First-principles data

With rVV10, we obtain for CsMnBr3 (P63/mmc) (remark: in its own antiferromagnetic order) a net magnetic moment of 0.00 μB per atom.
Calculations on cubic Cs2AgBiBr6 (r2SCAN+rVV10 optimized structure) with GLLB-SC yield a calculated band gap of 2.38 eV. In experiments on Cs2AgBiBr6 (Fm-3m), the band gap is 2.22 eV (cubic double perovskite, powder, UV-Vis absorption).
Calculations on cubic Cd4As2I3 (Pa-3) with LAK yield a calculated least direct gap of 1.68 eV.
With SCAN, we obtain for tetragonal TiAu2 (I4/mmm) a spin moment of Ti of 0.50 μB.